Calculated properties

formula & space group & case & theory & remark & calculated smallest valence-to-conduction band gap at the same k-point [eV] & measured \\
\hline
wurtzite Si$_{0.5}$Ge$_{0.5}$ & P6$_{3}$mc & ε$_{biax}$ = +3% in the (0001) plane & PBE0 & - & 1.247 & - \\
AlSb & F$\bar{4}$3m & ε$_{biax}$ = +1.6% in the (001) plane, all other strains zero & DFT (PBE) & - & 1.226 & unstrained AlSb (zincblende, F-43m): smallest direct gap = 2.3 eV (295 K, critical point E0, electroreflectance) \\
BAlN$_{2}$ & P$\bar{4}$m2 & ε$_{biax}$ = -1.5% in the (001) plane, all other strains zero & HSE06@PBE & - & 4.533 & - \\
W$_{3}$MoSe$_{7}$Te & Cm & shear strain of +1.12% between the [001] and [010] directions & PBE0 & - & 2.334 & - \\
BiVO$_{4}$ & Cmmm & - & DFT (PBEsol) & doubtful: the gap is so narrow that the bands may be crossed or inverted & 0.181 & - \\
LaScO$_{3}$ & I4/mcm & pressurized to 2.5 GPa & DFT (PBEsol) & - & 3.222 & LaScO3 (Pnma) at ambient pressure: band gap = 6.0 eV (onset of optical conductivity) \\
ordered HfS$_{0.4}$Se$_{1.6}$ & P$\bar{3}$m1 & ε$_{biax}$ = +3% in the (0001) plane, all other strains zero & HSE06@PBE & - & 2.149 & - \\
hexagonal YH$_{3}$O$_{3}$ & - & - & HSEsol & - & 5.345 & - \\
ordered AlP$_{0.6}$Sb$_{0.4}$ & R3m & - & DFT (PBEsol) & doubtful: the gap is so narrow that the bands may be crossed or inverted & 0.446 & - \\
PbSb$_{2}$O$_{6}$ & P$\bar{3}$1m & ε$_{biax}$ = +1.5% in the (11$\bar{2}$0) plane, all other strains zero & PBE+SOC & - & 2.285 & - \\
Ga$_{2}$ScBN$_{4}$ & P3m1 & constrained to the Ga$_{2}$AlBN$_{4}$ lattice & rev-vdW-DF2 & - & 2.224 & - \\
ordered In$_{0.5}$Al$_{0.5}$Sb & P$\bar{4}$m2 & - & PBE0 & - & 1.957 & - \\